optB88-vdW run on Pb3Si2C3, Pb-site As (next to 1 C) in a sheet, 8.33% As-doped (remark: doubtful) finished: work function φ = 4.26 eV
rev-vdW-DF2 run on 1T-titanium(IV) telluride (P-3m1), two-dimensional crystal, 2 layers thick finished: work function φ = 5.06 eV; vs experiment: TiTe2 (1T-CdI2 type, P-3m1): work function 5.5 eV ((001) face, very-low-energy electron diffraction)